First-principles data

Task: estimate the HSE06@PBE result for cristobalite-type BPO$_{4}$ (I$\bar{4}$).
Answer: theoretical energy gap 9.26 eV

Q: What does PBE+U give for FeCaK$_{2}$F$_{7}$ (Imma)?
A: The magnetization M is 0.46 μ_B/atom.

Q: What does SCAN give for SnGeSi (Pmm2) (-0.75% uniaxial strain parallel to [001])?
A: The density of electronic states g(E) within roughly 0.4 eV on either side of the Fermi level is 0.078 states/eV per atom, the E$_{strain}$ is 0.338 meV/atom and the uniaxial tensile stress (negative in compression) is -0.611 GPa.

Q: What does BLYP give for SrGaAl2As (P3m1)?
A: The density of electronic states g(E) within roughly 0.2 eV on either side of the Fermi level is 0.190 states/eV per atom.

Task: estimate the HSEsol result for zircon VLuO$_{4}$ (+4.5% uniaxial strain parallel to [001]).
Answer: theoretical direct gap E$_{g}$,dir 4.213 eV
Experiment gives unstrained VLuO4 (I41/amd) a band gap of 3.76 eV (optical absorption).

Task: estimate the MS2 result for a 2D sheet of TaBiSe$_{4}$ (+1% in-plane uniaxial strain perpendicular to the shortest lattice vector, other dimensions fixed).
Answer: vacuum work function 5.63 eV

Q: What does DFT-LDA give for LaNdH6 (R-3m) (remark: doubtful)?
A: The density of electronic states g(E) within roughly 0.2 eV on either side of the Fermi level is 0.810 states/eV per atom and the spin polarization near the Fermi level is 96.79 %.

Q: What does DFT (PBE) give for Cd$_{2}$Y (P6/mmm)?
A: The V/N is 24.6 Å3/atom.
Experiment gives Cd2Y (P-3m1) a volume of 24.09 Å³/atom (diffraction).

Task: estimate the MACE-MPA-0 (machine-learned potential) result for ordered In$_{0.75}$Ga$_{0.125}$Al$_{0.125}$N (P3m1).
Answer: Voigt–Reuss–Hill shear modulus 60.83 GPa, aggregate Young's modulus Y (VRH) 157.7 GPa, C11 211.0 GPa, C12 96.63 GPa, C13 75.94 GPa and C33 240.7 GPa

Task: estimate the PET-OMAD-S (machine-learned potential) result for WTiNbSi$_{6}$ (P2).
Answer: Voigt–Reuss–Hill shear modulus 123.1 GPa, aggregate Young's modulus Y (VRH) 297.5 GPa, Poisson's ratio (Voigt–Reuss–Hill average) 0.208, isotropic aggregate V$_{P}$ 7.117 km s⁻¹, polycrystalline shear wave velocity 4.320 km s⁻¹ and Θ$_{D}$ (elastic) 592.6 K

Task: estimate the HSE06 hybrid DFT result for double perovskite YNaCs$_{2}$Cl$_{6}$ (in the unit cell of Cs$_{2}$NaLaCl$_{6}$).
Answer: theoretical energy gap 6.63 eV

Task: estimate the DFT (PBE) result for Hg2SeTe (P-4m2) (-4.5% uniaxial strain along [001]).
Answer: lowest zone-centre optic mode frequency (negative when imaginary) 18.30 1/cm

Task: estimate the PBE+D3 result for Al$_{2}$O$_{3}$ (R$\bar{3}$) (sheared by +4.5% between the [1$\bar{1}$00] and [0001] axes).
Answer: theoretical direct gap E$_{g}$,dir 5.776 eV
Experiment gives unstrained Al2O3 (sapphire, R-3c) a band gap of 9.0 eV.

Q: What does DFT (PBEsol) give for K2GeF6 (P-3m1) (+0.75% uniaxial strain along [0001])?
A: The electron effective mass m* is 0.67 m_e.

Task: estimate the rigid-ion Morse (force field) result for ZrGeO$_{4}$ (P2$_{1}$2$_{1}$2).
Answer: bulk modulus B 258 GPa
When ZrGeO4 (I41/a) is measured, the bulk modulus is 238 GPa.

Q: What does MACE-MPA-0 (machine-learned potential) give for MnB2 (P6/mmm) (-3.6% biaxial strain in the (11-20) plane) (remark: not the ground state; without LO-TO splitting)?
A: The highest phonon wavenumber at q = 0 (without LO–TO splitting) is 964 1/cm.

Task: estimate the rVV10 result for GeSe$_{2}$ (P$\bar{3}$m1).
Answer: electronic DOS g(E$_{F}$) 0.381 states/eV per atom, mean carrier speed at the Fermi energy 3.162 10⁵ m/s and E − E(I$\bar{4}$2d) 133.6 meV/atom

Q: What does MACE-MPA-0 (machine-learned potential) give for MnPdCoNi5 (Pmm2)?
A: The V/N is 11.8 Å3/atom.

Q: What does DFT-LDA give for 2H-PbI2 (P-3m1) (+3% biaxial strain in the (0001) plane)?
A: The V/N is 40.2 Å3/atom.
As measured, unstrained PbI2 (P-3m1) has a volume of 41.79 Å³/atom (diffraction).

Task: estimate the PBE+D3(BJ) result for Al2BiBr (Cm, No. 8) (in the unit cell of Al2SbBr).
Answer: theoretical direct gap E$_{g}$,dir 0.376 eV

Task: estimate the DFT (PBEsol) result for HfTi3Si2Ge2 (Pm) (-1.5% biaxial strain in the (001) plane).
Answer: density of electronic states g(E) within roughly 0.2 eV on either side of the Fermi level 0.313 states/eV per atom, E$_{strain}$ 5.990 meV/atom and mean in-plane stress σ$_{∥}$ (positive = tensile) -4.030 GPa

Task: estimate the PBE+U result for Co$_{2}$V$_{8}$O$_{15}$F$_{5}$ (Amm2).
Answer: magnetization M 0.50 μ_B/atom

Q: What does HSE06@PBE give for ordered Hf$_{0.5}$Zr$_{0.5}$SiO$_{4}$ (C222) (+0.5% uniaxial strain parallel to [100])?
A: The theoretical energy gap is 5.48 eV.

Task: estimate the PBE+D3(BJ) result for AlBNP (P$\bar{6}$m2).
Answer: C33 37.77 GPa and C44 10.17 GPa